Bi3Se4Br (No. 12) by SevenNet-l3i5 (machine-learned potential) → ΔEf -0.44 eV per atom
AlSbTe3 (No. 160) by r2SCAN+rVV10 (remark: doubtful) → density of states within about 0.2 eV of the Fermi energy 0.064 states/eV per atom
CaF2-type cobalt disilicide by DFT (PBE) → single-crystal elastic constant C44 87.06 GPa [experiment: C44 84 GPa (single crystal, 298 K, ultrasonic)]
Pt6GeSi2 (No. 189) by BLYP → density of states within about 0.2 eV of the Fermi energy 0.209 states/eV per atom
ZnBeSeTe (No. 156) by DFT (PBE) → mass density 5.044 g cm⁻³, ⟨dNN⟩ 2.358 Å, a 4.019 Å, unit-cell edge length c 6.611 Å, ⟨d⟩ from the Be site to its 4 NNs 2.410 Å
molybdenum by LAK → bulk modulus B0 242 GPa [experiment: bulk modulus 273 GPa (bcc)]
Sc2GaAlO6 (No. 8), uniaxially strained by -1.5% along [100], zero transverse strain by DFT (PBEsol) → ⟨dNN⟩ 1.906 Å, distance from oxygen to the closest atom in its first coordination shell 1.779 Å, first-shell O bond distance (max.) 2.238 Å
Heusler MnNi2In, keeping the MnCu2In lattice by PW91 → theoretical electronic band gap 0.00 eV
ordered Hf0.5Zr0.5O2 (No. 50) by DFT (PBEsol) → effective mass of electrons 0.82 m_e
AuCuIn2Sn4 (No. 164) by PET-OMat-S (machine-learned potential) → ΔEf -0.01 eV per atom
VSnTe4 (P2/m) by r2SCAN+rVV10 (remark: doubtful: it includes the strain energy of another functional's geometry) → ΔEf -0.25 eV per atom
ScGe2SbTe5 (No. 156), ε_biax = +1% in the (0001) plane, all other strains zero by rev-vdW-DF2 → direction-averaged hole mass mh (harmonic mean) 0.151 m_e, E_strain 1.710 meV atom⁻¹, average in-plane normal stress (+ tensile, − compressive) 0.975 GPa
SrCaHf2O6 (P4/mmm) by r2SCAN meta-GGA → ΔEf -3.55 eV per atom
RbAuSe (No. 63), shear strain of +4.5% between the [001] and [010] directions by DFT (PBE) → orientationally averaged electronic relative permittivity εr,∞ 4.426, polarization-averaged long-wavelength refractive index 2.104
La2Cl3Br3 (Pm), +1.8% shear strain between [010] and [001] by rSCAN → theoretical lowest direct bandgap 3.928 eV
ScVIr6B (No. 216) by DFT (PBE) → mass density 16.51 g cm⁻³, ⟨dNN⟩ 2.236 Å, a 7.973 Å, ⟨d⟩ from the V site to its 12 NNs 2.820 Å
ordered MoSe1.25Te0.75 (No. 6), biaxially strained by -1% in the (001) plane by PBE+D3(BJ) → E_strain 2.591 meV atom⁻¹, average in-plane normal stress (+ tensile, − compressive) -1.961 GPa
ordered Sn0.125Si0.375Ge0.5 (No. 215), ε_biax = -2.25% in the (111) plane, all other strains zero by GFN1-xTB (tight binding) → E_strain 14.12 meV atom⁻¹, average in-plane normal stress (+ tensile, − compressive) -4.317 GPa
RbZn2BO3Cl2 (No. 155) by SCAN → direction-averaged hole mass mh (harmonic mean) 1.971 m_e
zinc-blende ZnSe (F-43m) by DFT (PBEsol) (remark: without LO-TO splitting) → highest optical phonon frequency at Γ 210 cm⁻¹ [experiment: highest zone-centre phonon 205 cm⁻¹ (zinc blende, powder, 300 K, Raman scattering)]
InBN2 (No. 146) by PBE+D3(BJ) → volume 12.4 Å^3/atom
PbTi2SnO6 (No. 123), at 1.5 GPa by TPSS → theoretical electronic band gap 1.23 eV
Mg2CdZn3O6 (Cm), -1.5% uniaxial strain along [001] by DFT (PBEsol) → wavenumber of the lowest-lying optical phonon at the Brillouin zone centre (negative if imaginary) 60.36 cm⁻¹
tantalum diselenide, 2D sheet by DFT (PBE) (remark: without LO-TO splitting) → highest optical phonon frequency at Γ 252 cm⁻¹
TaWNbP3 (Cm) by PET-OMAD-S (machine-learned potential) → ΔEf -0.88 eV per atom
SrTi2SnO6 (P4/mmm) by DFT (PBEsol) (remark: doubtful) → direction-averaged hole mass mh (harmonic mean) 0.795 m_e
SnSi3C2Ge2 (No. 6), shear strain of +3% between the [001] and [010] directions by GFN1-xTB (tight binding) → density of states within about 0.2 eV of the Fermi energy 0.258 states/eV per atom, E_strain 7.184 meV atom⁻¹, shear stress τ 1.300 GPa
Sr2ZrSnO6 (P4/mmm) by RPBE → theoretical electronic band gap 2.26 eV
B20 nickel monosilicide (No. 198), ε_biax = +2% in the (001) plane, all other strains zero by PET-OMat-S (machine-learned potential) → E_strain 10.12 meV atom⁻¹, average in-plane normal stress (+ tensile, − compressive) 6.771 GPa
LaMn2Si2 (No. 139), biaxially strained by -1.5% in the (001) plane by revPBE → density of states within about 0.2 eV of the Fermi energy 0.594 states/eV per atom, spin polarization near the Fermi level 0.88 %, largest atomic spin magnetic moment 1.843 μ_B [experiment: unstrained LaMn2Si2 (I4/mmm): ordered moment 2.4 μB (for Mn, 2 K, neutron diffraction)]
WNiSi (No. 38) by SevenNet-l3i5 (machine-learned potential) → volume 12.5 Å^3/atom
ordered NbW0.75Mo0.25 (No. 6) by PET-MAD-S 1.6 (machine-learned potential) → volume 16.9 Å^3/atom